Computed values

optB88-vdW run on trigonal SnReS4 (space group P3m1, no. 156) finished: cell volume per atom = 20.8 Å³/atom
SevenNet-l3i5 (machine-learned potential) run on rhombohedral Mg2RhCuO6 (space group R3, no. 146), uniaxial [11-20] strain of +1% finished: cell volume per atom = 10.4 Å³/atom
DFT-PBEsol run on orthorhombic Ag2HgSiS4 (space group Pmn21, no. 31), biaxially strained by -1.5% in the (001) plane finished: cell volume per atom = 21.4 Å³/atom
DFT-PBEsol run on tetragonal TaAg8 (space group I4/mmm, no. 139) finished: cell volume per atom = 16.9 Å³/atom
DFT-PBEsol run on Nb3Si2 (space group P4/mbm), -1% biaxial strain in the (110) plane finished: cell volume per atom = 15.4 Å³/atom
SCAN run on α-Ti finished: cell volume per atom = 17.2 Å³/atom [measured: volume = 17.64 Å³/atom (diffraction)]
DFT-PBEsol run on tetragonal RuWO4 (space group I41md, no. 109) finished: cell volume per atom = 10.8 Å³/atom
DFT-PBEsol run on hexagonal CaAgBi (space group P63/mmc, no. 194) finished: cell volume per atom = 26.2 Å³/atom